Calculated properties

With PBE+D3, we obtain for matlockite-type BaFI an atomic volume of 28.5 Å³/atom. Experimentally, it has a volume of 28.74 Å³/atom (diffraction).